Computed values

When the (11$\bar{2}$0) face of RhCo (space group R$\bar{3}$m) (film 4.0 angstroms in thickness) is calculated with DFT (PBE), the magnetization M is 1.35 Bohr magnetons per atom. When Fe$_2$CoAu (space group Pmmm) is calculated with PET-OMat-S (machine-learned potential), the ΔH$_f$ is 0.08 eV/atom. When O substituting for F in Sr2SbF (space group P4/mmm) (25% O) is calculated with DFT (PBEsol), the lattice parameter a is 5.154 angstrom, the lattice parameter c is 4.274 angstrom, the average distance from the impurity site to the 4 nearest atoms is 2.403 angstrom and the relative change in mean atomic volume is -0.499 %. We ran r2SCAN meta-GGA on Na substituting for Ba in cubic BaCl2 (space group Fm-3m) (1 in 8) and found that its lattice parameter a is 7.296 angstrom, its average distance from the impurity site to the 8 nearest atoms is 3.126 angstrom and its relative change in mean atomic volume is -1.512 %. When ordered Ba$_{0.5}$Sr$_{0.5}$TiO$_3$ (space group Fm$\bar{3}$m) is calculated with LAK, the mean atomic volume is 12.8 Å^3/atom. We ran DFT (PBEsol) on ordered Sn$_{0.75}$Ge$_{0.25}$Te$_{0.5}$Se$_{0.5}$ (space group Cm) (remark: doubtful) and found that its ΔE$_{mix}$ vs. R3m Sn$_3$GeTe$_4$ and R3m Sn$_3$GeSe$_4$ is 13.58 meV/atom. When ordered K$_{0.5}$Na$_{0.5}$Ta$_{0.5}$Nb$_{0.5}$O$_3$ (space group Pmmm) is calculated with LDA (VWN), the calculated E$_{gap}$ is 1.81 eV. When ordered Mg$_{0.5}$Cd$_{0.5}$Se$_{0.75}$S$_{0.25}$ (space group Cm) is calculated with DFT (PBEsol), the mean atomic volume is 26.2 Å^3/atom. When a (10-10) film of ZnTe (zinc telluride) (~11 Å thick, outermost Te replaced by Se) is calculated with DFT (PBE), the ionization energy is 5.38 eV. When a sheet of ordered SnTe$_{0.375}$S$_{0.125}$Se$_{0.5}$ is calculated with DFT-LDA, the mean nearest-neighbour (NN) spacing is 2.739 angstrom, the thickness between the outermost atoms is 2.983 angstrom, the lattice parameter a is 8.544 angstrom, the mean nearest-neighbour distance of S is 2.545 angstrom and the mean nearest-neighbour distance of Te is 2.894 angstrom. We ran DFT (PBE) on the neutral oxygen vacancy (Vac$_{O}$) (next to 1 V) in VNbMo$_2$O$_{10}$ (space group P4mm) (28-atom simulation cell) (remark: doubtful) and found that its electronic DOS in a window of about ±0.4 eV centered on the Fermi energy is 0.307 states/eV per atom and its spin polarization P close to the Fermi level is 5.63 %. We ran PBE0@PBE on GaAlO3 (space group R32) and found that its calculated E$_{gap}$ is 6.66 eV. When GaAlO3 (alloy, R-3c) is measured, the band gap is 6.45 eV (film, XPS energy-loss onset). When GeSi$_4$C (space group P3m1) is calculated with r2SCAN meta-GGA, the electronic DOS in a window of about ±0.2 eV centered on the Fermi energy is 0.123 states/eV per atom. We ran r2SCAN meta-GGA on the neutral tantalum vacancy (V$_{Ta}$) (10-fold site) in Ta$_3$TiSi$_8$ (space group C222) (pure-element reservoirs, 24-atom supercell) and found that its formation energy E$_f$ is 3.30 eV. We ran DFT (PBE) on the (010) surface of PdNiGeSi (space group Pmn21) (11.5 Å film) and found that its electronic DOS in a window of about ±0.2 eV centered on the Fermi energy is 0.542 states/eV per atom. We ran DFT-LDA on a neutral Te vacancy (next to 3 Sb) in GeSb2Se2Te2 (space group R3m) (28-atom cell) and found that its calculated energy separation between the highest filled and lowest empty states is 0.138 eV. When lead substituting for bismuth (Pb$_{Bi}$) (site 3 of 3) in gamma-platinum dibismuthide (16.7% Pb doping) is calculated with r2SCAN+SOC, the electronic DOS in a window of about ±0.4 eV centered on the Fermi energy is 0.402 states/eV per atom. We ran DFT (PBE) on a (11-20) film of ordered Mg$_{0.2}$Zn$_{0.8}$S (~8 Å thick, indexed on the ordered crystal's axes, outermost S replaced by Se) and found that its electron affinity χ is 3.55 eV. When the (1 1 0) face of MoRu$_2$Al (space group Fm$\bar{3}$m) (film 8.6 angstroms in thickness) is calculated with DFT (PBEsol), the E$_{surf}$ is 2.42 J/m2. We ran HSE06 hybrid DFT on a neutral Se-on-Mo antisite (site 2 of 3) in WMo3Se8 (space group Pmm2) (24-atom cell) (remark: doubtful) and found that its total spin moment per cell is 0.500 μ_B and its highest spin magnetic moment among all atomic sites is 0.233 μ_B. We ran PBE+D3(BJ) on fluorine substituting for sulfur (F$_{S}$) in NbWS$_2$Se$_2$ (space group P$\bar{6}$m2) (1 of 8 replaced) and found that its electronic DOS in a window of about ±0.4 eV centered on the Fermi energy is 0.343 states/eV per atom. We ran revTPSS on Zn substituting for Pt (site 1 of 3) in Pt3Al (space group P4/mbm) (8.33% Zn) and found that its electronic DOS in a window of about ±0.4 eV centered on the Fermi energy is 0.369 states/eV per atom. We ran HSE06+D3(BJ)-ATM on the neutral indium vacancy (V$_{In}$) (site 2 of 2) in ordered Sc$_{0.4}$In$_{0.4}$Al$_{0.2}$N (space group R3m) (40-atom simulation cell) (remark: doubtful: the moment doesn't fit the electron count, so bands are partly filled on this k-mesh) and found that its calculated maximum bandgap in the neighbourhood of the Fermi energy is 2.753 eV, its calculated energy separation between the highest filled and lowest empty states is 0.000 eV, its total spin moment per cell is 2 μ_B and its highest spin magnetic moment among all atomic sites is 0.256 μ_B. We ran MACE-MPA-0 (machine-learned potential) on Mn$_3$Fe$_3$SbP$_2$ (space group P$\bar{6}$) and found that its Voigt–Reuss–Hill shear modulus is 50.34 GPa, its aggregate Young's modulus Y (VRH) is 133.2 GPa, its Γ-point frequency of the computational cell's topmost phonon branch is 374.0 1/cm, its Poisson's ratio from the Hill-averaged bulk and shear moduli is 0.324, its aggregate compressional wave velocity V$_P$ is 5.024 km s⁻¹ and its polycrystalline transverse sound velocity is 2.566 km s⁻¹. We ran PW91 on the (11$\bar{2}$0) face of CdGeN$_2$ (cadmium germanium nitride) (space group P3m1) (film 8.2 angstroms in thickness) (remark: doubtful: it includes the strain energy of another functional's geometry) and found that its E$_{surf}$ is 0.58 J/m2. We ran r2SCAN+D3(BJ) on a sheet of ordered W$_{0.5}$Mo$_{0.5}$Se$_2$ (space group C2/m) (layer number N = 1) and found that its cleavage energy is 0.45 J/m2. We ran AM05 on Ga$_2$ScN$_3$ (space group Cm) (remark: doubtful: it includes the strain energy of another functional's geometry) and found that its ΔH$_f$ is -0.85 eV/atom. When antifluorite K2ReCl6 (space group Fm-3m) is calculated with RPBE (remark: not the ground state; doubtful: it includes the strain energy of another functional's geometry), the ΔH$_f$ is -1.42 eV/atom. Experimentally, K2ReCl6 (Fm-3m) has a formation enthalpy of -1333 kJ/mol. We ran r2SCAN meta-GGA on neutral aluminum on the vanadium site (Al$_{V}$) (site 1 of 3) in TiV$_3$Al$_2$C$_2$ (space group P3m1) (32-atom simulation cell) and found that its average outward relaxation of the first-neighbor shell around the defect is 0.050 angstrom and its largest host-atom relaxation distance is 0.050 angstrom. When the (1 0 0) face of La$_3$Sc (space group Imm2) (film 3.6 angstroms in thickness) is calculated with PET-OMAD-S (machine-learned potential), the E$_{surf}$ is 0.97 J/m2. When a sheet of 3R-MoSSe (space group R3m) (3 layers) is calculated with rev-vdW-DF2 (remark: doubtful), the electron affinity χ is 3.74 eV. We ran HSE06 hybrid DFT on the (100) surface of Cs5Sr2BiSb2 (space group I4mm) (12.0 Å film) and found that its ionization energy is 2.29 eV.